## Ba2ZnMoO6 (space group Fm-3m)
r²SCAN results
cell volume per atom: 13 Å³/atom

## AuPd8Ge2 (space group C2/m), under biaxial strain of -1.5% in the (001) plane
PBEsol results
cell volume per atom: 15 Å³/atom

## Ni2TaB4 (space group Immm), P = 3 GPa
PBEsol results
cell volume per atom: 8 Å³/atom

## RuCoAs2 (space group P21/m)
PBEsol results
cell volume per atom: 14 Å³/atom

## BiAg6PS6 (space group R3)
rSCAN results
cell volume per atom: 22 Å³/atom

## LuTe (space group P63/mmc)
r²SCAN results
cell volume per atom: 27 Å³/atom
experimental value: LuTe (Fm-3m): volume 26.48 Å³/atom (diffraction)

## Al3Ga4As7 (space group R3), P = 2 GPa
r²SCAN results
cell volume per atom: 22 Å³/atom

## Fe2K6O5 (space group Cm)
r²SCAN results
cell volume per atom: 20 Å³/atom

## ordered In0.25Al0.75As0.125P0.125Sb0.75 (space group Cm)
HSE06 results
cell volume per atom: 29 Å³/atom

## ordered Hf0.5Zr0.5MoO5 (space group P-1)
MACE-MPA-0 (machine-learned potential) results
cell volume per atom: 17 Å³/atom

## CaSr2NSb (space group Imma)
r²SCAN results
cell volume per atom: 26 Å³/atom

## Rb4HfS4 (space group I-42m), at 1 GPa
r²SCAN results
cell volume per atom: 39 Å³/atom

## La4PS7 (space group P-4m2)
HISS results
cell volume per atom: 22 Å³/atom

## O (space group Cmcm), started as Cmcm
LDA results
cell volume per atom: 10 Å³/atom

## ordered Sc2Cd0.5Zn0.5Cu (space group R-3m)
PBEsol results
cell volume per atom: 18 Å³/atom

## CoBaO2 (space group P4/nmm)
PBEsol results
remark: not the ground state
cell volume per atom: 14 Å³/atom
experimental value: CoBaO2 (P3121): volume 16.62 Å³/atom (diffraction)

## NbTaSc (space group P3m1)
PBEsol results
cell volume per atom: 19 Å³/atom

## ZnScMg (space group P4/nmm)
r²SCAN+rVV10 results
cell volume per atom: 20 Å³/atom

## ZnCu2SiS3Te (space group P1)
PET-OMat-S (machine-learned potential) results
cell volume per atom: 20 Å³/atom

## AgNiB2Br8 (space group P-3m1)
PBEsol results
cell volume per atom: 25 Å³/atom

## CdTi8 (space group I4/mmm)
PET-MAD-S 1.6 (machine-learned potential) results
cell volume per atom: 18 Å³/atom

## ZnAg2Ba2O2S2 (space group I4/mmm)
PBEsol results
cell volume per atom: 18 Å³/atom

## Ni4Pd2Co (space group R3m)
MACE-MPA-0 (machine-learned potential) results
cell volume per atom: 12 Å³/atom

## Ni7AlGe2 (space group I4/mmm), +0.75% biaxial strain in the (001) plane
r²SCAN results
cell volume per atom: 12 Å³/atom

## CoPt4Ni3 (space group I4/mmm), at 4.5 GPa
EAM (force field) results
cell volume per atom: 12 Å³/atom

## Pt2SnWS8 (space group C2/m)
PBEsol results
cell volume per atom: 21 Å³/atom

## ZrHf2Pb2O8 (space group C2/m), P = 10 GPa
PET-OMat-S (machine-learned potential) results
cell volume per atom: 15 Å³/atom

## Pd3S (space group Cmcm)
PBEsol results
cell volume per atom: 15 Å³/atom

## A15 V3Ge (space group Pm-3n)
PBEsol results
cell volume per atom: 13 Å³/atom
experimental value: volume 13.55 Å³/atom (diffraction)

## ordered Hf0.5Zr0.5PtPd2 (space group P4/mmm)
PBEsol results
cell volume per atom: 16 Å³/atom

## MoNb2Ta2P5 (space group P-6m2), under uniaxial strain of -1.5% in the [11-20] direction
PET-OMat-S (machine-learned potential) results
cell volume per atom: 16 Å³/atom

## wurtzite InAs (space group P63mc)
r²SCAN0 results
cell volume per atom: 28 Å³/atom
experimental value: InAs (F-43m): volume 27.79 Å³/atom (diffraction)